{"compound": "BaCu4S4", "space_group": "I4/m", "method": "r²SCAN", "calculated bandgap [eV]": 0.0}
{"compound": "triclinic P2Br4", "space_group": "P-1, no. 2", "method": "G0W0 with spin-orbit coupling", "calculated bandgap [eV]": 4.1}
{"compound": "LaV3O9", "space_group": "P21/m", "method": "DD-RSH-CAM with spin-orbit coupling", "calculated bandgap [eV]": 5.7}
{"compound": "molybdenite (MoS2)", "space_group": "P6_3/mmc, no. 194", "method": "HSE06", "calculated bandgap [eV]": 1.5}
{"compound": "orthorhombic NbV2C", "space_group": "Cmcm, no. 63", "method": "r²SCAN", "calculated bandgap [eV]": 0.0}
{"compound": "trigonal ScInTe3", "space_group": "P3m1, no. 156", "method": "HSE06", "calculated bandgap [eV]": 1.1}
{"compound": "tetragonal BiCuOS", "space_group": "P4/nmm, no. 129", "experiment": "band gap = 1.1 eV (tetragonal ZrCuSiAs type, powder, 300 K, UV-Vis diffuse reflectance)", "method": "HSE06", "calculated bandgap [eV]": 1.4}
{"compound": "orthorhombic CaTa2O6", "space_group": "Pbcn, no. 60", "experiment": "CaTa2O6 (phase not stated): band gap = 4.0 eV", "method": "HSE06", "calculated bandgap [eV]": 6.1}
{"compound": "orthorhombic Cd2PtO4", "space_group": "Pbam, no. 55", "method": "an optimally tuned hybrid with spin-orbit coupling", "calculated bandgap [eV]": 2.1}
{"compound": "orthorhombic PbHfS3", "space_group": "Pnma, no. 62", "method": "HSE06", "calculated bandgap [eV]": 2.2}
{"compound": "Ba6N3H2Br", "space_group": "P-3m1", "method": "HSE06", "calculated bandgap [eV]": 2.0}
{"compound": "trigonal SrBe2P2", "space_group": "P-3m1, no. 164", "method": "LAK", "calculated bandgap [eV]": 1.2}
{"compound": "Ca2Sb2O7", "space_group": "Imma", "experiment": "band gap = 4.02 eV", "method": "G0W0 with spin-orbit coupling", "calculated bandgap [eV]": 4.5}
{"compound": "rhombohedral PaV3O6", "space_group": "R3, no. 146", "method": "HSE06", "calculated bandgap [eV]": 1.2}
{"compound": "hexagonal Y4InN3", "space_group": "P6_3/mmc, no. 194", "method": "HSE06", "calculated bandgap [eV]": 0.0}
{"compound": "orthorhombic Cd4ZnO5", "space_group": "Cmc2_1, no. 36", "experiment": "Cd0.8Zn0.2O (alloy, Fm-3m): optical gap = 2.52 eV (film, Optical gap)", "method": "HSE06", "calculated bandgap [eV]": 1.3}
{"compound": "trigonal Pb3Zr2TiO9", "space_group": "P3m1, no. 156", "method": "r²SCAN", "calculated bandgap [eV]": 3.2}
{"compound": "orthorhombic Ba2MnTe3", "space_group": "Pnma, no. 62", "method": "HSE06", "calculated bandgap [eV]": 2.0}
{"compound": "orthorhombic Ti3SnC", "space_group": "Cmcm, no. 63", "method": "r²SCAN", "calculated bandgap [eV]": 0.0}
{"compound": "tetragonal MgHgCd2S4", "space_group": "I-42m, no. 121", "method": "HSE06", "calculated bandgap [eV]": 2.2}
{"compound": "Y3GaO6", "space_group": "Cmc21", "experiment": "band gap = 5.49 eV (powder, UV-visible absorption)", "method": "evGW0", "calculated bandgap [eV]": 6.3}
{"compound": "Ca3V2O7", "space_group": "Cmc21", "method": "HSE06", "calculated bandgap [eV]": 2.3}
{"compound": "monoclinic BaAs2P", "space_group": "C2/m, no. 12", "method": "HSE06", "calculated bandgap [eV]": 0.9}
{"compound": "double perovskite Ba2YSbO6", "method": "DD-r2SCANH with spin-orbit coupling", "calculated bandgap [eV]": 7.0}
{"compound": "LiNbO3-type MgSnO3", "experiment": "MgSnO3 (phase not stated): optical gap = 3.38 eV (film, direct allowed, spray-deposited from 1:1 Mg:Sn solution, annealed at 500 C, Tauc plot)", "method": "HSE06", "calculated bandgap [eV]": 4.2}
{"compound": "tetragonal Ag2MgSiSe4", "space_group": "I-42m, no. 121", "method": "an optimally tuned hybrid with spin-orbit coupling", "calculated bandgap [eV]": 2.4}
{"compound": "Al4SiO8", "space_group": "C2/m", "experiment": "Al4SiO8 (mullite, Pbam): band gap = 7.7 eV (single crystal, electron energy loss)", "method": "r²SCAN", "calculated bandgap [eV]": 5.5}
{"compound": "C6F8", "space_group": "P21/c", "method": "GW (G0W0@r2SCAN)", "calculated bandgap [eV]": 6.6}
{"compound": "orthorhombic Ti2AlB2", "space_group": "Cmmm, no. 65", "method": "r²SCAN", "calculated bandgap [eV]": 0.0}
{"compound": "orthorhombic Y2Se3", "space_group": "Fddd, no. 70", "method": "HSE06", "calculated bandgap [eV]": 2.1}
{"compound": "C2/c FeSiO3 clinopyroxene", "method": "HSE06", "calculated bandgap [eV]": 3.3}
{"compound": "SrAg2MnV2O8", "space_group": "C2/c", "method": "HSE06", "calculated bandgap [eV]": 3.0}